First-principles data

Compound, Space group, Case, Method, Remark, Result, experiment
Ti4AuGaC2, P-6m2, "(11-20) surface, 7.6 Å film", HSE06, doubtful: it includes the strain energy of another functional's geometry, surface energy per unit area 2.37 J/m², -
Rb8SeSTe2, P2/m, -, r²SCAN, -, Voigt–Reuss–Hill shear modulus 5.89 GPa; E_Hill 15.53 GPa; formation energy referenced to the R-3m phases of Rb4SeTe and Rb4STe 0.584 meV/atom; Poisson's ratio (Hill) 0.318; longitudinal sound velocity vl (polycrystalline) 2.661 km s⁻¹; polycrystalline transverse sound velocity 1.375 km s⁻¹, -
SnSeO5, C2/c, -, B3PW91, -, median photon energy of the optical transitions 11.27 eV, -
W3Ti5Si8, Pmm2, "neutral Si vacancy (site 2 of 4), 32-atom cell, from the pure elements", HSE06, doubtful: it includes the strain energy of another functional's geometry, energy of formation 2.56 eV, -
Tl2HgBr4, C2/m, "(110) face, 8.4 Å thick film", r²SCAN, -, surface energy per unit area 0.13 J/m², -
Be4Si4SbNAs6, P1, -, PBEsol0, -, strong-absorption edge at α = 10 × 10⁴ cm⁻¹ 3.424 eV; reflectivity R(λ = 589 nm) 27.36 %; refractive index at a wavelength of 589 nm 3.193; imaginary refractive index (589 nm) 0.056; refractive index at a wavelength of 193 nm 2.533; imaginary refractive index (193 nm) 2.922, -
Rb2SnBr5Cl, I4mm, -, GGA-PBEsol, -, E_f -1.39 eV per atom, -
IrCoCuAl, F-43m, "(110) surface, 6.2 Å film", optPBE-vdW, -, total magnetic moment per atom 0.39 Bohr magnetons per atom, -
Hf6CuAs2, P-62m, "(10-10) face, 19.0 Å thick film", r²SCAN, -, DOS near EF (about ±0.2 eV) 0.749 states/eV per atom, -
ordered Sn0.375Si0.625, P-4m2, -, GGA-PBEsol, -, lattice parameter a 4.140 Å; unit-cell edge length c 11.68 Å, -
Pb3CdS4, Pm-3m, -, LAK, -, DOS near EF (about ±0.4 eV) 0.085 states/eV per atom, -
Si7C, I-42m, -, LDA, doubtful: it includes the strain energy of another functional's geometry, E_f 0.08 eV per atom, -
Sc3Ir2Ga3, P31m, "neutral iridium self-interstitial, supercell of 24 atoms", HSE12s, -, DOS near EF (about ±0.4 eV) 0.492 states/eV per atom, -
MnNi4Ge, C2/m, "(100) face, 3.7 Å thick film", HSEsol, doubtful: it includes the strain energy of another functional's geometry, surface energy per unit area 1.97 J/m², -
Ba4MgIn, P4/mmm, "(110) face, 9.0 Å thick film", HSEsol+SOC, -, calculated VBM–CBM gap 0.00 eV, -
fct CoPt, -, -, GGA-PBEsol, -, DOS near EF (about ±0.4 eV) 1.169 states/eV per atom; spin polarization near EF -54.20 %; max. atomic spin moment ms 1.884 μ_B, "ordered moment = 1.7 μB (for Co, on a powder)"
ordered Hf0.75Ti0.25Se2, R-3m, "neutral oxygen interstitial, 24-site supercell, all Δμ = 0 relative to the elemental phases", rev-vdW-DF2, -, energy of formation -2.08 eV, -
Hf5Ru4Co, P4/mmm, "(101) face, 12.5 Å thick film", HSE06, -, DOS near EF (about ±0.2 eV) 0.226 states/eV per atom, -
Mn2ZnC, R3m, "(11-20) face, 7.0 Å thick film", r²SCAN, -, DOS near EF (about ±0.2 eV) 0.441 states/eV per atom; spin polarization near EF -3.13 %; max. atomic spin moment ms 3.262 μ_B, -
Sc5RhAu4, P4/mmm, -, r²SCAN, -, lattice parameter a 3.331 Å; unit-cell edge length c 16.96 Å; crystallographic density Dx 9.841 g/cc; avg. NN distance rNN 2.889 Å; minimum atomic pair distance r_min 2.829 Å, -
ScZr8, I4/mmm, "(001) face, 4.4 Å thick film", MACE-MPA-0 (machine-learned potential), -, surface energy per unit area 1.20 J/m², -
B20 RuGe, P213, "Sn substituting for Ge, 6.25% Sn", HSE03, -, calculated largest Eg near the Fermi energy 0.381 eV; calculated energy separation between the highest filled and lowest empty states 0.381 eV, "undoped RuGe (B20 cubic, P213): band gap = 0.15 eV (ceramic, electrical resistivity)"
MoAgCl6, R-3, "niobium-on-molybdenum substitution, 1 out of 4", LDA, -, DOS near EF (about ±0.4 eV) 0.455 states/eV per atom; spin polarization near EF 50.17 %; total spin magnetic moment of the cell 2.982 μ_B; max. atomic spin moment ms 0.790 μ_B, -
Ba3Al5, P63/mmc, -, N12-SX, -, DOS near EF (about ±0.4 eV) 0.340 states/eV per atom, -